Calculated properties

Task: estimate the DFT-LDA result for intermetallic NiAg2 [I4/mmm, tetragonal].
Answer: mean magnitude of the group velocity on the Fermi surface 4.812 10⁵ m/s

Q: What does DFT (PBE) give for tantalum vanadium oxide (TaVO4) [P21/c, monoclinic]?
A: The calculated E_gap is 0.00 eV.

Q: What does DFT-LDA give for intermetallic TiNb [R-3m, rhombohedral]?
A: The DOS within ~0.2 eV of EF is 1.647 states/eV per atom and the mean magnitude of the group velocity on the Fermi surface is 3.944 10⁵ m/s.

Q: What does rigid-ion Morse (force field) give for Si2GeO6 [C222, orthorhombic] (-1.5% (100) biaxial strain)?
A: The ΔE vs. the undeformed cell is 3.978 meV atom⁻¹ and the mean biaxial stress (tension positive) is -2.842 GPa.

Task: estimate the DFT (r2SCAN) result for cobalt palladium lead germanide (Co5Pd3Pb2Ge2) [Pmm2, orthorhombic] (at a pressure of 4.5 GPa).
Answer: net magnetic moment μ 0.55 μB/atom

Task: estimate the DFT-LDA result for Cd2PI [P3m1] (+3% uniaxial strain along [11-20], other dimensions held).
Answer: minimum optical phonon frequency ω_min at the Γ point (imaginary modes negative) 29.01 cm-1

Task: estimate the HSE06@PBE result for ordered Ge2.5Si0.5N4 [Pm, monoclinic] (shear strain of +2.4% between the [010] and [001] directions).
Answer: calculated E_gap 3.72 eV

Q: What does DFT (PBEsol) give for hafnium tin nitride (Hf3Sn3N8) [R3, rhombohedral] (remark: doubtful)?
A: The static εr is 15.4.

Q: What does PET-OMat-S (machine-learned potential) give for Mg3P2 (magnesium phosphide) [P-3m1, trigonal] (+0.5% (0001) biaxial strain)?
A: The mean atomic volume is 19.8 Å3/atom.
Experiment gives unstrained Mg3P2 (Pn-3m) a volume of 20.75 Å³/atom (diffraction).

Task: estimate the DFT (PBE) result for dysprosium nickel chromium selenide (Dy3NiCrSe7) [P63, hexagonal].
Answer: E_f -1.47 eV/atom

Q: What does r²SCAN+D3(BJ) give for Mo2SSe3 [P2/m]?
A: The calculated lowest direct band-gap energy E_dir is 1.383 eV.

Q: What does DFT (PBE) give for CdGeP2 (cadmium germanium phosphide) [P-4m2, tetragonal] (at a pressure of 2 GPa)?
A: The mean atomic volume is 22.5 Å3/atom.
In experiments on CdGeP2 (I-42d) at ambient pressure, the volume is 22.15 Å³/atom (diffraction).

Q: What does PBE+D3(BJ) give for CuC2N2S2 [P-1, triclinic]?
A: The lattice constant a is 3.816 Å, the length of lattice vector b is 5.531 Å, the lattice parameter c is 5.985 Å, the mass density is 2.546 g/cc, the mean NN distance is 1.408 Å and the shortest bond length from C to its first coordination sphere is 1.182 Å.
When CuC2N2S2 (P-1) is measured, a = 3.916, b = 5.656, c = 6.068 Å (triclinic chain structure, 295 K, synchrotron powder XRD, on the paper's own axes) and the density is 2.356 g/cm³.

Task: estimate the GFN1-xTB (tight binding) result for gallium yttrium phosphide (Ga7YP8) [P3m1, trigonal].
Answer: minimum optical phonon frequency ω_min at the Γ point (imaginary modes negative) -43.23 cm-1

Task: estimate the DFT (PBEsol) result for Li5AgO2S [P4/mmm] (+1.5% uniaxial strain along [100], other dimensions held).
Answer: calculated lowest direct band-gap energy E_dir 2.529 eV

Task: estimate the DFT (r2SCAN) result for gallium aluminum nitride (Ga2AlN3) [P63mc, hexagonal] (shear strain of +3.38% between the [0001] and [11-20] directions).
Answer: average electron effective mass 0.22 mₑ